Formula; Symmetry; System; experiment; Functional; Volume [Å³ per atom]
cubic SrTiO3; Pm-3m; -; volume = 11.91 Å³/atom (diffraction); DFT (PBEsol); 11.8
AlBN2; P3m1, trigonal; -; -; PET-OMat-S+D3(BJ) (machine-learned potential); 8.2
CaC2-type YC2; -; +3% (100) biaxial strain; unstrained YC2 (I4/mmm): volume = 13.95 Å³/atom (diffraction); MACE-MPA-0 (machine-learned potential); 14.6
Sn2Ge5Si; P3m1, trigonal; uniaxial [0001] strain of +0.75%; -; DFT (PBEsol); 25.4
Na3Sb (sodium antimonide); Pmm2, orthorhombic; 1 GPa; Na3Sb (P63/mmc) at ambient pressure: volume = 29.48 Å³/atom (diffraction); LAK; 27.1
YCd3; Fm-3m; at 3 GPa; YCd3 (Fm-3m) at ambient pressure: volume = 25.45 Å³/atom (diffraction); optB88-vdW; 22.4
Li2GeTeO6; R3; -1% biaxial strain in the (11-20) plane; -; DFT (PBE); 9.6
CoSi (cobalt silicide); P63/mmc, hexagonal; -; -; DFT (PBEsol); 12.0
Ti3NiSi4 (titanium nickel silicide); Pm, monoclinic; +2.25% (001) biaxial strain; -; PET-MAD-S 1.6 (machine-learned potential); 14.2
Zr-Cu-In-Bi compound ZrCuInBi; P4/nmm, tetragonal; -2% (001) biaxial strain; -; DFT (PBE); 20.9
21R-SiC; -; -; SiC (P3m1): volume = 10.35 Å³/atom (diffraction); non-SCC DFTB (tight binding); 10.5
SnGeO2; Cmc21, orthorhombic; -; -; vdW-DF-cx; 16.0
wurtzite BN; -; uniaxial [0001] strain of +1.5%; unstrained BN (F-43m): volume = 5.91 Å³/atom (diffraction); DFT (PBEsol); 6.0
hexagonal diamond Si; P63/mmc; -; Si (Fd-3m): volume = 20.02 Å³/atom (diffraction); r2SCAN+rVV10; 20.0
half-Heusler ScNiBi; -; -; -; PET-OMat-S (machine-learned potential); 20.3
Li2NbBiO6 (lithium niobium bismuth oxide); R3, rhombohedral; R3-ordered, unlike-pair fraction 23%; -; DFT (PBEsol); 11.8